DFT results

According to DFT (PBE), GaIn2 (space group Fmmm, no. 69) (Fmm2 order) (remark: doubtful: it includes the strain energy of another functional's geometry) has an energy relative to the Fmmm order of 0.446 meV/atom. According to PET-MAD-S 1.6 (machine-learned potential), SiO2 (space group Pna21) (+3% biaxial strain in the (001) plane, other dimensions held) has an energy relative to the unstrained cell of 4.109 meV/atom and a mean in-plane stress, positive in tension of 1.449 GPa. According to Stillinger-Weber (force field), zinc-blende ZnSe (space group F-43m) (+3.6% biaxial strain in the (001) plane, other dimensions held) has an energy relative to the unstrained cell of 26.60 meV/atom and a mean in-plane stress, positive in tension of 5.073 GPa. According to PET-OMAD-S (machine-learned potential), Bi2Ga2InSb (space group P3m1, no. 156) (-0.75% biaxial strain in the (0001) plane) has a volume of 32.3 Å³ per atom. According to GW (G0W0@PBE), CdI2-type Br2Mg (+0.5% biaxial strain in the (0001) plane) has a theoretical smallest direct gap of 6.366 eV. Measurements on unstrained Br2Mg (P-3m1) find a band gap of 8.2 eV. According to DFT (PBEsol), Ac (space group Fm-3m) (remark: doubtful) has a mean Fermi velocity of 4.036 10⁵ m/s. According to DFT (PBEsol), Mg3O8Zn5 (space group Cm, no. 8) (-1% uniaxial strain along [100]) has a theoretical band gap of 1.46 eV. According to DFT (PBE), Al5CuMoW (space group P4/mmm, no. 123) (-1.5% biaxial strain in the (110) plane) has a lattice constant a of 3.759 Å, a lattice constant c of 8.167 Å, a density of 6.883 g/cm³, a mean distance to the nearest neighbour of 2.632 Å, a shortest distance from W to its first shell of neighbours of 2.632 Å and a longest distance from W to its first shell of neighbours of 2.711 Å. At the DFT (PBEsol) level, C6Cs2IrLiN6 (space group Fm-3m, no. 225) (+2.4% biaxial strain in the (001) plane) shows a volume of 19.7 Å³ per atom. Experiment gives unstrained C6Cs2IrLiN6 (Fm-3m) a volume of 19.25 Å³/atom (diffraction). According to r2SCAN meta-GGA, Ag3Bi2SbTe6 (space group P-3m1, no. 164) has a theoretical band gap of 0.00 eV. At the PET-OMat-S (machine-learned potential) level, Pt3NiGe2Si2 (space group Pm) (+1.2% uniaxial strain along [001]) shows a volume of 15.4 Å³ per atom. According to DFT (PBEsol), Mo2N5W3 (space group P-6m2, no. 187) (+0.8% uniaxial strain along [11-20]) has a volume of 10.1 Å³ per atom.